DFT-HSE06 run on orthorhombic SnO₂ (space group Pbca) finished: lowest optical phonon at the zone centre (negative if imaginary) = 86.04 cm⁻¹
DFT-PBEsol run on half-Heusler LiZnN (remark: without LO-TO splitting) finished: highest zone-center phonon = 480 cm-1
BEEF-vdW run on tetragonal MoCo (space group P4/mmm), -2% (001) biaxial strain (remark: without LO-TO splitting) finished: highest zone-center phonon = 241 cm-1
DFT-HSE06 run on orthorhombic CsTlSiCl₅Br (space group Imm2) finished: calculated band gap = 4.20 eV
r2SCAN+D3(BJ)-ATM run on rhombohedral Zr₂GaN (space group R3̄m) finished: volume = 15.9 Å³/atom
DFT-r2SCAN run on tetragonal SrCuAsF (space group P4/nmm), +1.12% shear, axes [100] and [001] finished: density of states within about 0.2 eV of the Fermi level = 0.357 states/eV per atom, energy relative to the unstrained cell = 0.301 meV/atom, shear stress = 0.469 GPa
rev-vdW-DF2 run on La2YMg (space group Pmmm) finished: volume = 32.0 Å³/atom
DFT-PBEsol run on trigonal Ti₃Pt₃Pb₂Si (space group P3m1) (remark: doubtful: two programs disagree under PBEsol) finished: electron effective mass = 0.72 m_e
r2SCAN+D3(BJ)-ATM run on CuTaO3 (space group C2/m) finished: static dielectric constant = 13.0
PBEsol+D3(BJ)-ATM+SOC run on trigonal IrSF (space group P3m1) finished: hole mass (harmonic mean over directions) = 0.919 m_e, shear modulus (Hill average) = 36.31 GPa, Young's modulus (Hill average) = 91.50 GPa, elastic constant C11 = 209.0 GPa, elastic constant C12 = 66.10 GPa
DFT-PBEsol run on hexagonal LuAuGe (space group P6₃mc), +2% strain applied along the [11̄00] axis finished: volume = 19.6 Å³/atom [experiment: unstrained LuAuGe (P63mc): volume 19.68 Å³/atom (diffraction)]
MACE-MPA-0 (machine-learned potential) run on rhombohedral CaMgTe₂ (space group R3̄m) finished: lowest optical phonon at the zone centre (negative if imaginary) = 72.65 cm⁻¹
DFT-r2SCAN run on tetragonal Mg₅S₄Te (space group I4̄m2) finished: static dielectric constant = 6.7
HSE12s run on tetragonal LaZn₂Sb (space group P4/mmm) finished: calculated band gap = 0.00 eV
DFT (LDA) run on YAlCO (space group R-3m) finished: hole mass (harmonic mean over directions) = 0.415 m_e
MS2 run on rhombohedral Ca3SiO5 (space group R3m), +1% uniaxial strain along [0001] finished: calculated smallest direct gap = 3.521 eV